Simulation summary

[SCAN] (001)-oriented rock-salt magnesium sulphide surface (space group Fm3̄m, No. 225), 12.9 Å thick film: calculated energy gap = 3.40 eV
[PBE+D3(BJ)] (100)-oriented BaCdSbF surface (space group P4/nmm, No. 129), 7.0 Å thick film: calculated energy gap = 0.49 eV
[DFT-r2SCAN] (101̄1)-oriented Cu₂Al₃ surface (space group R3̄m, No. 166), 4.9 Å thick film: calculated energy gap = 0.00 eV
[AM05] (0001)-oriented hcp ruthenium metal surface, 4.2 Å thick film: calculated energy gap = 0.00 eV [measured: bulk Ru (P63/mmc): band gap 0 eV (a metal, no gap)]
[DFT (LDA)] Ge2Si (space group Imma), (100) surface, 4.0 Å film, hydrogen-capped: calculated energy gap = 2.13 eV
[DFT (LDA)] SbScSeTe₂ (space group R3m, No. 160), two-dimensional crystal, 2L (remark: doubtful: the gap is so narrow that the bands may be crossed or inverted): calculated energy gap = 0.13 eV
[DFT-PBEsol] BaSrZr2O6 (space group P4/mmm) (remark: doubtful): calculated energy gap = 3.19 eV
[PBE0@PBE] InGa₂Se₂S (space group Cm, No. 8), two-dimensional crystal, layer number N = 1: calculated energy gap = 3.36 eV
[r²SCAN+SOC] (010)-oriented Au₂InSb surface (space group P2₁/m, No. 11), 8.6 Å thick film: calculated energy gap = 0.00 eV
[GLLB-SC] gamma-Si₂GeN₄: calculated energy gap = 4.81 eV
[DFT-PBE] LiMg₂Pt (space group Fm3̄m, No. 225): calculated energy gap = 0.00 eV
[DFT-PBEsol] YAP (yttrium monoaluminate), (100) surface plane, 8.0 Å thick film: calculated energy gap = 3.52 eV
[DFT-PBE] InGaS3 (space group R3c), (11-20) surface, 9.7 Å film: calculated energy gap = 1.00 eV [measured: bulk InGaS3 (P61): band gap 2.73 eV (imaging spectroscopic ellipsometry)]
[DFT-PBEsol] (100)-oriented SnSi₂CGe₂ surface (space group I4̄m2, No. 119), 3.7 Å thick film: calculated energy gap = 0.00 eV
[DFT-PBE] (0001)-oriented Co₂AlSi₂ surface (space group P3̄m1, No. 164), 4.6 Å thick film: calculated energy gap = 0.00 eV
[DFT-PBEsol] (112̄0)-oriented ordered AlP₀.₇₅Sb₀.₂₅ surface (space group R3m, No. 160), 6.0 Å thick film: calculated energy gap = 0.00 eV